crystal  space group  method  average volume per atom [Å³/atom]  experiment
alpha-O5PTa  -  r2SCAN meta-GGA  11.9  O5PTa (P21/c): volume = 14.08 Å³/atom (diffraction)
orthorhombic N8Sc4Ti2Zr  Immm, no. 71  r2SCAN meta-GGA  11.5  -